Simulation summary

Q: What does DFT-r2SCAN give for Na$_{2}$Si$_{2}$O$_{5}$ (sodium disilicate) [Cmme, orthorhombic]?
A: The ΔH$_{f}$ is -2.69 eV atom⁻¹.
Experimentally, Na2Si2O5 (phase not stated) has a formation enthalpy of -2398 kJ/mol (298 K).

Q: What does DFT-r2SCAN give for KZr$_{4}$Ni$_{2}$P$_{3}$Te$_{2}$ [R$\bar{3}$m, rhombohedral]?
A: The rigidity modulus is 52 GPa and the elastic modulus (E) is 132 GPa.

Q: What does DFT-r2SCAN give for HfGe$_{2}$O$_{6}$ [P4$_{2}$/mnm, tetragonal]?
A: The computed smallest direct band-gap energy E$_{g}$,dir is 3.25 eV.

Task: estimate the DFT-r2SCAN result for Dy2O3 [Pbcn].
Answer: ρ 8.83 g cm⁻³ and energy relative to competing phases 63 meV/atom
When Dy2O3 (cubic, Ia-3) is measured, the density is 8.17 g/cm³ (theoretical density).

Task: estimate the DFT (LDA) result for Cu$_{7}$Se$_{4}$ [P$\bar{4}$3m, cubic].
Answer: ρ 7.26 g cm⁻³, energy relative to competing phases 90 meV/atom and total DOS at the Fermi energy 0.32 per eV per atom

Task: estimate the r2SCAN+rVV10 result for HfGa$_{7}$Sb$_{8}$ [F$\bar{4}$3m, cubic].
Answer: ρ 5.78 g cm⁻³, energy relative to competing phases 165 meV/atom, cohesive energy of the solid 3.25 eV atom⁻¹ and total DOS at the Fermi energy 0.31 per eV per atom

Task: estimate the DFT-r2SCAN result for MnPd3 [P63/mmc].
Answer: volume 15.0 Å3/atom
Measurements on MnPd3 (I4/mmm) find a volume of 14.83 Å³/atom (diffraction).

Task: estimate the DFT-r2SCAN result for CuTaO$_{3}$ [C2/m, monoclinic].
Answer: self-trapped hole (STH) level above E$_{v}$ 0.70 eV and self-trapping energy of the hole polaron 0.33 eV

Q: What does DFT-r2SCAN give for Y$_{4}$Rh$_{3}$Pd$_{9}$ [Pm$\bar{3}$m, cubic]?
A: The total magnetic moment per atom is 0.00 μ_B/atom.

Task: estimate the a hybrid's calculation of manganese's light (HSE06 ΔSCF on r2SCAN+U's structure, scaled to measurement) result for NaLi3Mg4Sb4O16 [I-42d].
Answer: luminescence energy of divalent manganese 1.42 eV

Task: estimate the DFT-r2SCAN result for Ca$_{2}$Al$_{2}$Ge$_{2}$Te [R$\bar{3}$m, rhombohedral].
Answer: ρ 3.91 g cm⁻³ and cohesive energy of the solid 3.86 eV atom⁻¹

Task: estimate the DFT-r2SCAN result for Sn5As6 [P3m1] (no spin).
Answer: volume 26.7 Å3/atom

Task: estimate the DFT-r2SCAN result for the Ga$_{3}$Al$_{4}$Sb$_{7}$ (100) surface [Imm2, orthorhombic].
Answer: surface energy γ 0.62 J/m^2

Task: estimate the DFT-r2SCAN result for the Al$_{15}$WO$_{24}$ (01$\bar{1}$2) surface [R32, rhombohedral].
Answer: surface energy γ 1.85 J/m^2

Task: estimate the DFT-r2SCAN result for the (11-21) surface of Th5Si4 [P6/mmm].
Answer: surface energy γ 1.44 J/m^2

Q: What does DFT-r2SCAN give for RbGaPo$_{2}$ [I4/mcm, tetragonal]?
A: The rigidity modulus is 10 GPa and the elastic modulus (E) is 26 GPa.